DFT results

TiWAl (space group P63/mmc, #194); LDA; N(E) within ~0.2 eV of EF: 0.551 states/eV per atom
BaYZn4 (space group Immm); r²SCAN+SOC; N(E) within ~0.2 eV of EF: 0.691 states/eV per atom
BaCuNiGa (space group R3m, #160); HSE06; N(E) within ~0.2 eV of EF: 0.580 states/eV per atom; ⟨vF⟩: 4.949 10⁵ m/s
ordered W0.5Mo0.5C (space group Pmm2, #25); LDA; N(E) within ~0.2 eV of EF: 0.188 states/eV per atom; ⟨vF⟩: 5.263 10⁵ m/s
Pt5InGe (space group P4/mmm, #123); r²SCAN; N(E) within ~0.2 eV of EF: 0.418 states/eV per atom
SrCuIn2Ge (space group I4mm, #107); r²SCAN; N(E) within ~0.2 eV of EF: 0.232 states/eV per atom
A7 Sb, +3.38% shear deformation between [1-100] and [0001]; PBEsol; N(E) within ~0.2 eV of EF: 0.080 states/eV per atom; E_strain: 4.035 meV atom⁻¹; τ_shear: 1.282 GPa
β-WB, under uniaxial strain of +1.2% in the [010] direction; PBEsol; N(E) within ~0.2 eV of EF: 0.404 states/eV per atom; ⟨vF⟩: 6.671 10⁵ m/s; E_strain: 1.538 meV atom⁻¹; uniaxial stress (+ tensile, − compressive): 4.029 GPa
Ti2In (space group P63/mmc); HSE06; N(E) within ~0.2 eV of EF: 0.696 states/eV per atom; polycrystalline shear modulus in the Voigt-Reuss-Hill approximation: 65.21 GPa; Young's modulus E in the Hill approximation: 165.3 GPa; elastic constant C11: 217.7 GPa; elastic constant C12: 113.6 GPa; elastic constant C13: 35.90 GPa
Co2FeSi (space group Fm-3m); HSEsol; N(E) within ~0.2 eV of EF: 0.113 states/eV per atom; degree of spin polarisation around EF: 100 %; largest atomic spin magnetic moment: 3.293 μB [experimental value: ordered moment 2.6 μB (L2_1 full Heusler, for Fe, 300 K, XMCD at L2)]
NbMoCo6 (space group P4/mmm, #123); SOGGA; N(E) within ~0.2 eV of EF: 1.025 states/eV per atom; degree of spin polarisation around EF: -15.17 %; largest atomic spin magnetic moment: 0.916 μB
Co7Al (space group Fm-3m, #225); OFR2; N(E) within ~0.2 eV of EF: 0.928 states/eV per atom; degree of spin polarisation around EF: -57.11 %; largest atomic spin magnetic moment: 1.644 μB
MoPt2Cu (space group P4/mmm, #123); LDA; N(E) within ~0.2 eV of EF: 0.507 states/eV per atom; ⟨vF⟩: 5.472 10⁵ m/s
CoN (space group F-43m), at 12 GPa; HSE06; N(E) within ~0.2 eV of EF: 0.565 states/eV per atom; ⟨vF⟩: 6.072 10⁵ m/s
nisbite (NiSb2); HSE06; N(E) within ~0.2 eV of EF: 0.331 states/eV per atom
Sc3TiIn4 (space group I4/mmm); PBEsol+SOC; N(E) within ~0.2 eV of EF: 0.851 states/eV per atom; largest atomic spin magnetic moment: 0.955 μB; highest atom-resolved orbital moment mL in absolute value: 0.022 μB
V3N (space group P6322, #182); r²SCAN+rVV10; N(E) within ~0.2 eV of EF: 1.104 states/eV per atom
rutile RuO2, +2.25% shear deformation between [100] and [001]; rMS-RPBEl; N(E) within ~0.2 eV of EF: 0.505 states/eV per atom; E_strain: 2.001 meV atom⁻¹; τ_shear: 2.667 GPa
YZrZnCd (space group I4/mmm, #139); HSE12s; N(E) within ~0.2 eV of EF: 0.683 states/eV per atom
ZrCr2SiC4 (space group P3m1, #156); PBEsol (remark: doubtful: the average over energy may be far from the value at the Fermi level itself, and can even change the other way); N(E) within ~0.2 eV of EF: 0.501 states/eV per atom
Al3Si (space group Pm-3m), on the lattice of Al3Ge; WC (remark: doubtful); N(E) within ~0.2 eV of EF: 0.455 states/eV per atom; ⟨vF⟩: 9.907 10⁵ m/s
Ta2NbGa2 (space group P4/mbm, #127), lattice fixed to that of Ta2NbSi2; LDA; N(E) within ~0.2 eV of EF: 0.346 states/eV per atom
Hf2ZrN (space group Cmmm, #65), uniaxial [010] strain of +2.4%, laterally clamped; r²SCAN; N(E) within ~0.2 eV of EF: 0.442 states/eV per atom; ⟨vF⟩: 4.039 10⁵ m/s; E_strain: 8.186 meV atom⁻¹; uniaxial stress (+ tensile, − compressive): 5.972 GPa
A15 Nb3Ge (space group Pm-3n, #223), uniaxial [001] strain of +3%, laterally clamped; HSE06; N(E) within ~0.2 eV of EF: 0.869 states/eV per atom
CaPtAuIn (space group R3m, #160), lattice fixed to that of SrPtAuIn; LDA (VWN); N(E) within ~0.2 eV of EF: 0.473 states/eV per atom; ⟨vF⟩: 7.179 10⁵ m/s
LiNiP (space group P4/nmm, #129); HSE06; N(E) within ~0.2 eV of EF: 0.487 states/eV per atom
In2PdNi (space group P4/mmm, #123), +6.75% shear deformation between [001] and [100]; SCAN+rVV10; N(E) within ~0.2 eV of EF: 0.374 states/eV per atom; ⟨vF⟩: 8.328 10⁵ m/s; E_strain: 16.05 meV atom⁻¹; τ_shear: 4.579 GPa
PtAg3 (space group Pm-3m, #221), under uniaxial strain of +2% in the [111] direction; HSEsol; N(E) within ~0.2 eV of EF: 0.257 states/eV per atom; ⟨vF⟩: 10.61 10⁵ m/s; E_strain: 2.796 meV atom⁻¹; uniaxial stress (+ tensile, − compressive): 3.059 GPa
AuCu (space group I41/amd); r²SCAN+D3(BJ)-ATM; N(E) within ~0.2 eV of EF: 0.270 states/eV per atom; ⟨vF⟩: 11.84 10⁵ m/s
Mg4PdSn (space group I422, #97), lattice fixed to that of Mg4PdAl; LDA; N(E) within ~0.2 eV of EF: 0.409 states/eV per atom
quaternary Heusler VFeCoSi; LDA; N(E) within ~0.2 eV of EF: 0.657 states/eV per atom; ⟨vF⟩: 1.862 10⁵ m/s; degree of spin polarisation around EF: 74.07 %; largest atomic spin magnetic moment: 0.966 μB
NiSn (space group P63/mmc, #194), under uniaxial strain of +1.5% in the [0001] direction; HSE06; N(E) within ~0.2 eV of EF: 0.403 states/eV per atom; ⟨vF⟩: 9.233 10⁵ m/s; E_strain: 1.529 meV atom⁻¹; uniaxial stress (+ tensile, − compressive): 1.876 GPa